{"compound": "tetragonal Ca2MgSi2O7 (dicalcium magnesium disilicate)", "space_group": "P-421m, no. 113", "method": "LDA", "static dielectric constant": 11.2, "lab value": "static permittivity 7.97 (along c, two-terminal capacitance at 1 MHz)"}
{"compound": "AlB2-type niobium diboride", "method": "HSE06+D3", "volume [Å³/atom]": 8.8}
{"compound": "rock-salt LaTe", "space_group": "Fm-3m", "method": "RPBE", "isotropic shear modulus [GPa]": 20.0, "isotropic Young's modulus [GPa]": 53.1, "isotropic Poisson's ratio": 0.324, "elastic constant C11 [GPa]": 124, "elastic constant C12 [GPa]": 13.2, "elastic constant C13 [GPa]": 13.2}
{"compound": "Ba2YGaTe5", "space_group": "Cmc21", "method": "PBEsol", "lattice constant a [Å]": 4.445, "lattice constant b [Å]": 20.028, "lattice constant c [Å]": 13.836, "lab value": "a = 4.441, b = 20.035, c = 14.053 Å (153 K, diffraction, on the paper's own axes)"}
{"compound": "sulvanite copper niobium sulfide", "method": "r²SCANh", "volume [Å³/atom]": 20.8, "lab value": "volume 20.80 Å³/atom (294 K, diffraction)"}
{"compound": "CsTmZnTe3", "space_group": "Cmcm", "system": "on the r2SCAN+rVV10 structure", "method": "HSE06", "remark": "4f levels left out", "computed least direct gap [eV]": 2.11}
{"compound": "tetragonal Bi2O2Se (bismuth oxyselenide)", "space_group": "I4/mmm, no. 139", "method": "r²SCAN+D3", "lattice constant a [Å]": 3.876, "lattice constant c [Å]": 12.190, "lab value": "a = 3.88, c = 12.16 Å (tetragonal layered)"}
{"compound": "chalcopyrite CuGaS2", "space_group": "I-42d", "method": "vdW-DF3-opt2", "volume [Å³/atom]": 18.8, "lab value": "volume 18.72 Å³/atom (diffraction)"}
{"compound": "dwornikite (NiSO4·H2O)", "method": "r²SCAN+D4", "volume [Å³/atom]": 9.3, "lab value": "volume 9.49 Å³/atom (113 K, diffraction)"}
{"compound": "scheelite-type PbWO4", "space_group": "I41/a", "method": "PBE0", "electronic permittivity": 4.24, "lab value": "electronic permittivity 4.3 (single crystal, in the basal plane, 293 K, infrared reflectivity oscillator fit)"}
{"compound": "cotunnite-type calcium hydride", "space_group": "Pnma, no. 62", "method": "PBEsol", "volume [Å³/atom]": 11.4, "lab value": "volume 11.98 Å³/atom (diffraction)"}
{"compound": "aragonite-type barium carbonate", "method": "MS2", "formation energy [eV/atom]": -2.32, "lab value": "formation enthalpy -1213 kJ/mol (witherite, 298 K)"}
{"compound": "orthorhombic CsCdAuS2", "space_group": "Cmme, no. 67", "method": "HSEsol", "computed least direct gap [eV]": 3.29}
{"compound": "tetragonal CuB2O4 (copper metaborate)", "space_group": "I-42d, no. 122", "method": "revPBE+D3", "remark": "of the electrons alone, at long wavelengths", "refractive index": 2.21, "birefringence": 0.185, "lab value": "refractive index 1.75 (at 589 nm), size of the birefringence 0.0031 (at 800 nm, 293 K, static birefringence at the 1.55 eV probe energy)"}
{"compound": "monoclinic BaIn2O4", "space_group": "P21/c, no. 14", "method": "SCAN", "formation energy [eV/atom]": -2.15}
{"compound": "MgAl2O4 spinel", "space_group": "Fd-3m", "method": "r²SCAN+rVV10", "remark": "without LO-TO splitting", "highest zone-center phonon [cm-1]": 773, "lab value": "highest zone-centre phonon 768 cm⁻¹ (cubic spinel, single crystal, confocal Raman)"}
{"compound": "cubic ScAu", "space_group": "Pm-3m, no. 221", "method": "HSE06", "volume [Å³/atom]": 19.5, "lab value": "volume 19.14 Å³/atom (diffraction)"}
{"compound": "Cu2MnIn", "space_group": "Fm-3m", "method": "vdW-DF-cx", "lattice constant a [Å]": 6.115, "lab value": "a = 6.217 Å (diffraction)"}
{"compound": "AlB2-type CrB2", "space_group": "P6/mmm", "method": "PBE+D3", "elastic constant C33 [GPa]": 469, "elastic constant C44 [GPa]": 171, "elastic constant C66 [GPa]": 248, "lab value": "C33 343.3 GPa (single crystal, 300 K, rectangular parallelepiped resonance), C44 143.1 GPa (single crystal, 300 K, rectangular parallelepiped resonance), C66 233.2 GPa (single crystal, 300 K, rectangular parallelepiped resonance)"}
{"compound": "orthorhombic Ag2VI3O11", "space_group": "Pbca, no. 61", "method": "PBE+U", "lattice constant a [Å]": 7.188, "lattice constant b [Å]": 35.715, "lattice constant c [Å]": 8.135}
{"compound": "CeRu2Si2", "space_group": "I4/mmm", "method": "r²SCAN+D4", "spin moment of Ce [μB]": 0.82}
{"compound": "layered LiCoO2", "space_group": "R-3m", "method": "rev-vdW-DF2", "lattice constant a [Å]": 2.833, "lattice constant c [Å]": 13.895, "lab value": "a = 2.816, c = 14.056 Å (alpha-NaFeO2 type)"}
{"compound": "Mo2S3", "space_group": "P21/m", "method": "r2SCAN", "spin moment of Mo [μB]": 0.10}
{"compound": "CePO4", "space_group": "P21/c", "method": "r²SCANh", "computed least direct gap [eV]": 2.97}